First-principles data

## NbInO<sub>4</sub> [P2/c, no. 13]
r²SCAN+D4 results
cell volume per atom: 12.0 Å³/atom
experimental value: volume 11.96 Å³/atom (diffraction)

## MoCeO<sub>4</sub>Cl [Pc, no. 7]
optB86b-vdW results
cell volume per atom: 15.3 Å³/atom
experimental value: volume 15.71 Å³/atom (297 K, diffraction)

## cubic InP [F-43m, no. 216]
r²SCAN+rVV10, at 300 K with vibrations results
cell volume per atom: 25.6 Å³/atom
experimental value: volume 25.03 Å³/atom (diffraction)

## cubanite (CuFe2S3) [Pnma]
r²SCAN0 results
cell volume per atom: 19.3 Å³/atom
experimental value: volume 18.68 Å³/atom (diffraction)